Calculated properties

Within DFT-PBEsol, Cu5Ge (No. 155) (remark: without LO-TO splitting) is found to have a top optical phonon of 249 cm⁻¹. YSAt (P21/m) was studied in HSE03 (remark: doubtful), where its hole mass (harmonic mean over directions) equals 0.548 m_e. white tin (tin) ((110) plane strained biaxially by -2%) was studied in DFT-PBEsol, where its volume equals 26.3 Å³ per atom. As measured, unstrained Sn (I41/amd) has a volume of 27.05 Å³/atom (diffraction). AcInTe2 (No. 11) was studied in DFT (r2SCAN), where its static permittivity equals 26.6. yttrium niobate (YNbO4) (No. 141) was studied in PET-MAD-S 1.6+D3(BJ) (machine-learned potential), where its bulk modulus equals 135 GPa. Within HSE06+D3(BJ), Hf2PtSe4Te2 (No. 8) is found to have a calculated band gap of 0.72 eV. zircon-type yttrium arsenate was studied in PET-OMAD-S (machine-learned potential), where its volume equals 13.2 Å³ per atom. When it is measured, the volume is 12.40 Å³/atom (diffraction). AgSbS (C2/m) (at 3 GPa) was studied in DFT-PBEsol, where its volume equals 21.3 Å³ per atom. Within N12, PdAuCu2 (No. 160) is found to have a volume of 14.1 Å³ per atom. Within PET-OMat-S (machine-learned potential), ScNiCoIn (No. 216) (remark: without LO-TO splitting) is found to have a top optical phonon of 243 cm⁻¹. In3BN4 (No. 215) was studied in GFN1-xTB (tight binding) (remark: without LO-TO splitting), where its top optical phonon equals 661 cm⁻¹. Within hybrid DFT (HSE06), CuGeTe (No. 31) (with the lattice vectors of PdGeTe) is found to have a density of states within about 0.2 eV of the Fermi level of 0.402 states/eV per atom. Within SevenNet-l3i5 (machine-learned potential), ceria (CeO2) (No. 225) ((110) plane strained biaxially by -3%) is found to have an energy relative to the unstrained cell of 20.59 meV/atom and a mean in-plane stress, positive in tension of -8.323 GPa. ordered Ga0.75Al0.25N (No. 160) ([11-20] axis strained uniaxially by -1.6%) was studied in r2SCAN+rVV10, where its volume equals 11.0 Å³ per atom. CuRhS2 (R-3m) was studied in DFT (r2SCAN), where its calculated band gap equals 0.88 eV. Within PET-OMat-S (machine-learned potential), potassium tantalate (KTaO3) (No. 148) is found to have an energy relative to the Pm-3m structure of 15.99 meV/atom.